monoclinic ZnCdSn4O6 in Pm, #6, under 2.5 GPa; PBEsol; volume per atom 16.2 Å³/atom
hexagonal MnFeGe in P63/mmc, #194, under 3 GPa; PBEsol; volume per atom 11.5 Å³/atom
tetragonal SnGe2SiSe8 in P-4, #81, +0.5% (100) biaxial strain; HSE06; volume per atom 29.5 Å³/atom
monoclinic Ga4SeS3 in Pm, #6; HSE06+D3; volume per atom 22.9 Å³/atom
rhombohedral In3Ga4SbAs6 in R3m, #160; PET-OMat-S (machine-learned potential); volume per atom 27.2 Å³/atom
hexagonal UFeGa in P-62m, #189, uniaxial strain ε = +2.4% along [0001]; MACE-MPA-0 (machine-learned potential); volume per atom 16.4 Å³/atom
tetragonal La2Pd2Cd in P4/mbm, #127; MACE-MPA-0 (machine-learned potential); volume per atom 25.3 Å³/atom
tetragonal Tl2NbO3F in I4mm, #107; LDA (remark: doubtful: it relaxed to a cell whose proportions differ from the given one's by over 8%); volume per atom 15.9 Å³/atom
BaTl2MoWO8 in R3m; PET-OMAD-S (machine-learned potential); volume per atom 17.8 Å³/atom
HfPd6Al in Cmmm, P4/mmm order; PET-MAD-S 1.6 (machine-learned potential); volume per atom 15.2 Å³/atom
monoclinic Cu5Au5Sn2 in P2, #3, under 7.5 GPa; SevenNet-l3i5 (machine-learned potential); volume per atom 15.5 Å³/atom
monoclinic ZnBr3 in C2, #5; PBEsol; volume per atom 32.3 Å³/atom
cubic Pt2Au in Fd-3m, #227; EAM (force field); volume per atom 16.4 Å³/atom
orthorhombic LiAgInTaTe4 in P222, #16; r2SCAN; volume per atom 34.1 Å³/atom
Ni2Mn in P-3m1; MEAM (force field) (remark: not the ground state; doubtful); volume per atom 11.6 Å³/atom
C30H32N2O2 in P-1, at 2 GPa; rVV10; volume per atom 7.7 Å³/atom; vs experiment: C30H32N2O2 (P-1) at ambient pressure: volume 9.14 Å³/atom (293 K, diffraction)